Compound; Space group; Method; Remark; Heat of formation [eV per atom]; measured
Li2MoTe4; I-42m; r2SCAN+rVV10; -; -0.40; -
Al2 As1 Ga1 In1 P3; Pm; r2SCAN; -; -0.56; -
Hf4Ru3Zn; P4/mmm; HSE06; -; -0.80; -
sodium erbium oxide (NaErO₂); I4₁/amd; r2SCAN; -; -3.15; -
Ba2 Br3 I3 Pb1; P6̄2c; HSE06; -; -1.82; -
stibnite antimony trisulfide; -; PBEsol+D3(BJ); doubtful: it includes the strain energy of another functional's geometry; -0.42; formation enthalpy -36 kcal/mol, or -0.312 eV/atom (298 K)
N2 O6 Sr4 Ta1 V1; Amm2; PBEsol; -; -2.54; -
bismuth tungstate; C2/m; PBEsol; -; -1.78; Bi2WO6 (Pca21): formation enthalpy -1441 kJ/mol (oxide-melt solution calorimetry)
lanthanum copper zinc silicide (LaCuZn₂Si); Imm2; vdW-DF-cx; doubtful: it includes the strain energy of another functional's geometry; -0.44; -
Mo2 Se2 Te4 Zr1; P3m1; SCAN; doubtful: it includes the strain energy of another functional's geometry; -0.62; -
calcium cobalt platinum nitride (Ca₂CoPtN); P4/mmm; WC; doubtful: it includes the strain energy of another functional's geometry; -0.69; -
yttrium platinum boride (YPt₂B₂); Fddd; HSE06; doubtful: it includes the strain energy of another functional's geometry; -0.68; -
trimanganese silicide; P6₃/mmc; r2SCAN; "not the ground state; doubtful"; -0.17; Mn3Si (Fm-3m): formation enthalpy -137 kJ/mol (298 K)
silver bismuth telluride; R3m; PET-MAD-S 1.6 (machine-learned potential); -; -0.04; -
strontium lanthanum lead oxide (SrLa₂PbO₆); R3̄; PBEsol+D3; -; -2.65; -
SbAs3Te6; P21/m; PET-MAD-S 1.6 (machine-learned potential); -; -0.02; -